First-principles data

CuCaF4 (P21/c); DFT-HSE06; largest local spin magnetic moment μ_spin: 0.836 Bohr magnetons
KPS2 (P-3m1); DFT-PBEsol; minimum optical phonon frequency ω_min at the Γ point (imaginary modes negative): -116.2 cm-1; ε_∞ (isotropic average): 12.20; strong-absorption edge at α = 10 × 10⁴ cm⁻¹: 1.523 eV; reflectivity R(λ = 589 nm): 49.64 %; real refractive index (589 nm): 5.076; Im(ñ) at 589 nm: 1.844
Bi2Cu2O2SSe (P4mm); r2SCAN+D3(BJ); volume per atom: 16.4 A^3/atom
LaTaN2O (Fmm2); MACE-MPA-0 (machine-learned potential) (remark: without LO-TO splitting); highest Γ-point phonon frequency: 913 cm-1
delafossite CoPtO2, +2.4% equibiaxial strain in (0001), other strain components zero; SCAN (remark: doubtful: the average over energy may be far from the value at the Fermi level itself, and can even change the other way); density of states N(E) averaged over approximately E_F ± 0.2 eV: 0.121 states/eV per atom
SiAsS (P-1), under uniaxial strain of -1.2% in the [100] direction; r2SCAN+D3(BJ); minimum optical phonon frequency ω_min at the Γ point (imaginary modes negative): 116.9 cm-1
ZnMn3S2Te2 (Pm), +1.2% shear, axes [001] and [010]; revPBE0; largest local spin magnetic moment μ_spin: 4.512 Bohr magnetons
HfAg2LiNaS4 (P-42m); MVS; calculated E_g^dir: 3.276 eV
AlMgSc (Imma); DFT-HSE06 (remark: without LO-TO splitting); highest Γ-point phonon frequency: 437 cm-1
SnNiFe2 (F-43m); PET-OMat-S (machine-learned potential); K_0: 138 GPa
In2GaAlSb4 (P-4m2); DFT-PBEsol; volume per atom: 31.6 A^3/atom
HfRuCoAl (F-43m), on the lattice of HfRuIrAl; DFT-HSE06; largest local spin magnetic moment μ_spin: 0.001 Bohr magnetons
wolframite-type scandium niobate; DFT-r2SCAN; volume per atom: 11.6 A^3/atom
Ti2ZrO6 (Cm); DFT-PBEsol; formation enthalpy: -3.22 eV per atom
LiC2N2Br (C2/m); DFT-PBEsol (remark: without LO-TO splitting); highest Γ-point phonon frequency: 2146 cm-1
CaNaRb2F6 (Fm-3m), at 9 GPa; optB88-vdW (remark: doubtful: a missing or small moment may come from starting with too little spin, or none); density of states N(E) averaged over approximately E_F ± 0.2 eV: 1.806 states/eV per atom
ordered Sn0.25Ge0.75O2 (Immm); DFT-HSE06; calculated band-gap energy: 3.37 eV
Ti3Mo2Pt (P4/mmm), at 4 GPa; DFT-HSE06; calculated band-gap energy: 0.00 eV
Ga2InPSb2 (Cm); DFT-PBEsol (remark: without LO-TO splitting); highest Γ-point phonon frequency: 337 cm-1
GaRhCa2N (P4/mmm); DFT-PBEsol; density of states N(E) averaged over approximately E_F ± 0.2 eV: 0.514 states/eV per atom; modulus of rigidity (Hill average): 44.03 GPa; isotropic Young's modulus in the Voigt–Reuss–Hill (VRH) scheme: 112.0 GPa; elastic constant C11: 136.2 GPa; elastic constant C12: 11.08 GPa; elastic constant C13: 54.52 GPa
Al3GaN4 (Pm-3m); DFT-r2SCAN; calculated band-gap energy: 2.50 eV [lab value: Al0.75Ga0.25N (alloy, wurtzite, P63mc): band gap = 5.25 eV (film, 300 K, deep-UV photoluminescence)]
TiCa6S8 (Fm-3m); DFT-r2SCAN; minimum optical phonon frequency ω_min at the Γ point (imaginary modes negative): 108.0 cm-1
Sc2CF2 (P-3m1); DFT (LDA) (remark: without LO-TO splitting); highest Γ-point phonon frequency: 663 cm-1
WSi2C3 (Imm2), under uniaxial strain of +1.5% in the [001] direction; DFT-PBEsol; calculated band-gap energy: 0.00 eV
V2SSe2Te (P3m1); HISS; largest local spin magnetic moment μ_spin: 1.770 Bohr magnetons
NbTaAu2Ag4S8 (P-4m2); DFT-PBEsol; volume per atom: 25.9 A^3/atom
CoAl2 (P-62m); PET-OMat-S (machine-learned potential); minimum optical phonon frequency ω_min at the Γ point (imaginary modes negative): 127.0 cm-1
beta-MgAgSb (P4/nmm); DFT-r2SCAN; volume per atom: 22.2 A^3/atom [lab value: MgAgSb (I-4c2): volume = 22.27 Å³/atom (diffraction)]
BiLi4Cs2Sb (Pmm2); r2SCAN+D3(BJ) (remark: doubtful); ε_∞ (isotropic average): 6.041; long-wavelength refractive index n_∞ averaged over polarisation directions: 2.458
double perovskite Sr2AlTaO6 (Fm-3m); DFT-PBEsol; minimum optical phonon frequency ω_min at the Γ point (imaginary modes negative): -48.97 cm-1; ε_∞ (isotropic average): 4.386; long-wavelength refractive index n_∞ averaged over polarisation directions: 2.094; optical anisotropy Δn (n_e − n_o): 0.000
PbNa2GeBr6 (R3), at 3 GPa; DFT-HSE06; calculated E_g^dir: 2.962 eV
Ta3VO10 (P1); DFT-HSE06; average nearest-neighbor distance around V (CN = 6): 1.926 Å